Q: What does DFT-r2SCAN give for cubic Laves phase Be2Cu?
A: The bulk modulus B is 146 GPa.

Task: estimate the DFT-r2SCAN result for alpha-B2O3 (P3121).
Answer: bulk modulus B 51 GPa
In experiments on B2O3 (Cmc21), the bulk modulus is 169.9 GPa (XRD equation of state).

Q: What does r²SCAN+U give for PbV2O5 (Pmmn)?
A: The bulk modulus B is 61 GPa.

Q: What does r²SCAN+rVV10 give for Bi8Cd4Li7Mg4Na (I-4m2)?
A: The bulk modulus B is 36 GPa.

Q: What does DFT-r2SCAN give for tolbachite (cupric chloride) (C2/m)?
A: The bulk modulus B is 15 GPa.

Task: estimate the DFT-r2SCAN result for BCuPt3S5 (P2221).
Answer: bulk modulus B 136 GPa

Task: estimate the DFT-r2SCAN result for Al3Ba2LaO15Sr2Ta2 (R-3m).
Answer: bulk modulus B 186 GPa

Task: estimate the r²SCAN+rVV10 result for Nb4S8Zn (F-43m).
Answer: bulk modulus B 91 GPa

Q: What does DFT-r2SCAN give for Ag2GeSe2Te (Cmc21)?
A: The bulk modulus B is 47 GPa.

Task: estimate the DFT-r2SCAN result for C14La4Sr3 (Immm).
Answer: bulk modulus B 77 GPa

Q: What does DFT-r2SCAN give for Au7Cu4Ge (P4/mmm)?
A: The bulk modulus B is 149 GPa.

Q: What does DFT-r2SCAN give for BaCd17Pb (R3m)?
A: The bulk modulus B is 49 GPa.